At the PBEsol level, vacancy-ordered double perovskite K2TiCl6 shows a calculated largest energy gap near the Fermi level of 2.050 eV and a calculated HOMO-LUMO energy gap ΔEHL of 2.050 eV. At the LDA level, a substitutional Ag impurity at the Mg site (site 1 of 2) in β-MgMoO4 (sublattice concentration 1/4) shows a calculated largest energy gap near the Fermi level of 2.411 eV and a calculated HOMO-LUMO energy gap ΔEHL of 0.255 eV. As measured, MgMoO4 (C2/m) has an optical gap of 4.97 eV (the energy at which the edge's Urbach tails converge, from 100 to 500 K, by optical absorption, on a single crystal).